Computed values

YRh2Si (space group P63/mmc, #194), (10-12) face by r²SCAN+rVV10 -> work function φ 3.76 eV
Ca3ZrO5 (space group I4/mcm, #140), (100) face by r²SCAN+rVV10 (remark: a learned potential puts a cut that couldn't be used 0.19 J/m² lower; the crystal distorts in a learned potential) -> E_vac − E_CBM (semilocal DFT) -0.25 eV, semilocal ionization energy 2.89 eV
Mg7HgZn56O64 (space group Cm, #8) by r2SCAN -> E_f -1.75 eV atom⁻¹
CaFe2O4-type strontium yttrium oxide by r²SCAN, quasi-harmonic to first order -> direction-averaged linear expansion coefficient α_L(300 K) computed with the r2SCAN functional 10.3 10⁻⁶/K, linear thermal expansivity α averaged from 300 K to 1000 K using the r2SCAN meta-GGA 11.3 10⁻⁶/K, average Grüneisen parameter at 300 K (r2SCAN) 1.52, r2SCAN thermal pressure coefficient at 300 K 3.59 MPa/K; vs expt.: linear thermal expansion coefficient = 10.7 10⁻⁶/K (polycrystal, 99% dense, 300 to 1773 K, dilatometry)
BiAuO2 (space group C2/c, #15), (010) face by r2SCAN -> surface energy 0.12 J/m^2
ZrSi2 (space group Cmcm), (151) surface by PBEsol -> work function φ 4.14 eV; vs expt.: ZrSi2 (Cmcm): work function = 4.1 eV
C40 VSi2 (space group P6422), (21-30) surface by r2SCAN -> surface energy 2.31 J/m^2
Cu3Pd13S7 (space group R3m) by r2SCAN -> incompressibility 137 GPa
Mg24Ni7CoO32 (space group Pm-3m, #221) by r²SCAN+U -> modulus of rigidity (G) 129 GPa, Young's modulus 311 GPa
Li2BaSnS4 (space group I-42m, #121), start: r²SCAN by G0W0@r²SCAN -> minimum direct G0W0 band gap (r2SCAN starting point) 4.33 eV, r2SCAN-based G0W0 direct–fundamental gap difference 0.00 eV; vs expt.: band gap = 3.07 eV (tetragonal)
PdAu3 (space group I4/mmm, #139) by r2SCAN -> E_f -0.09 eV atom⁻¹; vs expt.: PdAu3 (alloy, Fm-3m): formation enthalpy = -32 kJ/mol (298 K, direct reaction calorimetry)
alpha-gallium arsenate by an optimally tuned hybrid (PBE-based, with a spin-orbit correction) -> calculated difference between the minimum direct gap and the fundamental gap with the optimally tuned hybrid functional 0.08 eV